1. ordered YTa<sub>0.5</sub>Nb<sub>0.5</sub>O<sub>4</sub> in #5: r²SCAN lattice constant a 7.030 Å, lattice constant b 10.98 Å, lattice constant c 5.076 Å
2. umangite (Cu<sub>3</sub>Se<sub>2</sub>): GGA-PBEsol lattice constant a 6.238 Å, lattice constant c 4.333 Å, density 6.867 g/cm³, mean distance to the nearest neighbour 2.420 Å, shortest distance between two atoms 2.399 Å; vs expt.: a = 6.402, c = 4.279 Å (diffraction), density 6.604 g/cm³ (umangite, tetragonal, 298 K, natural mineral)
3. perovskite RbMnF3 in Pm-3m: GGA-PBE (remark: not the ground state) lattice constant a 4.299 Å, density 4.125 g/cm³, mean distance to the nearest neighbour 2.328 Å, mean distance from Rb to its 12 nearest neighbours 3.040 Å; vs expt.: a = 4.25 Å, density 4.31 g/cm³
4. wurtzite GaAs in #186: GGA-PBEsol lattice constant a 4.011 Å, lattice constant c 6.610 Å; vs expt.: a = 3.989, c = 6.564 Å (powder)